PBE run on CeOS [F-43m] finished: atomic volume = 19.0 Å3/atom
PET-OMAD-S (machine-learned potential) run on rhombohedral Sb [R-3m] finished: atomic volume = 29.8 Å3/atom [observed: volume = 29.99 Å³/atom (78 K, diffraction)]
PBE run on K2ClBr [R-3m], +0.75% biaxial strain in the (0001) plane finished: atomic volume = 35.4 Å3/atom
SevenNet-0 (machine-learned potential) run on Zr10SiAsSb6 [P-31m], +1% uniaxial strain along [0001] finished: atomic volume = 21.5 Å3/atom
MACE-MPA-0+D3(BJ) (machine-learned potential) run on Zr3GeO8 [C2/m] finished: atomic volume = 12.2 Å3/atom [observed: Zr3GeO8 (I-42m): volume = 10.91 Å³/atom (diffraction)]
SevenNet-l3i5 (machine-learned potential) run on YAlO3 [R3] finished: atomic volume = 12.4 Å3/atom [observed: YAlO3 (P63/mmc): volume = 12.34 Å³/atom (diffraction)]
PBEsol run on Co2Ni2SiGe3 [Pm] finished: atomic volume = 12.6 Å3/atom
CHGNet 0.3.0 (machine-learned potential) run on Ba2LaAg5S6 [C2/m], +1.2% biaxial strain in the (001) plane finished: atomic volume = 24.9 Å3/atom [observed: unstrained Ba2LaAg5S6 (C2/m): volume = 23.47 Å³/atom (diffraction)]
PET-MAD-S 1.6 (machine-learned potential) run on TiB [Pnma], +2% biaxial strain in the (001) plane finished: atomic volume = 11.0 Å3/atom [observed: unstrained TiB (Pnma): volume = 10.67 Å³/atom (diffraction)]
EAM (force field) run on Fe2Pt2PdNi3 [Pmm2] finished: atomic volume = 12.3 Å3/atom
GFN1-xTB (tight binding) run on CoNiSi4 [P4/mmm], at 6 GPa finished: atomic volume = 13.6 Å3/atom
PBEsol run on GeSi7C8 [R3m] finished: atomic volume = 10.5 Å3/atom
PBE run on NbMnSi [P-62m] finished: atomic volume = 13.8 Å3/atom [observed: volume = 14.07 Å³/atom (diffraction)]
r2SCAN run on Sr2TiRuO6 [P4/mmm] (remark: doubtful) finished: atomic volume = 12.0 Å3/atom
PBEsol run on InAg3 [Fm-3m] finished: atomic volume = 17.8 Å3/atom [observed: InAg3 (Pm-3m): volume = 17.79 Å³/atom (diffraction)]
LDA run on GeBi2Sb2Te7 [P3m1], -1.5% biaxial strain in the (0001) plane finished: atomic volume = 29.8 Å3/atom
PBEsol run on Cs2MnS2 [Ibam], +1.5% uniaxial strain along [001] finished: atomic volume = 31.9 Å3/atom [observed: unstrained Cs2MnS2 (Ibam): volume = 33.54 Å³/atom (diffraction)]
RPBE+D3 run on In2GaAlSe6 [P-6m2] finished: atomic volume = 25.2 Å3/atom
rev-vdW-DF2 run on In2B3N5 [Fmm2], at 1.5 GPa finished: atomic volume = 11.2 Å3/atom
PBEsol run on MoPt [Pmma] finished: atomic volume = 14.9 Å3/atom
PET-OMat-S (machine-learned potential) run on Mg2Cd3S4Se [Imm2] finished: atomic volume = 20.3 Å3/atom
MACE-MPA-0 (machine-learned potential) run on KTi2CP [P4mm], -1.5% biaxial strain in the (110) plane finished: atomic volume = 21.0 Å3/atom
SevenNet-l3i5 (machine-learned potential) run on Ga4Sb3As [P-43m] finished: atomic volume = 28.0 Å3/atom
rSCAN run on ScAlN2 [P4/mmm], +2% uniaxial strain along [100] finished: atomic volume = 10.1 Å3/atom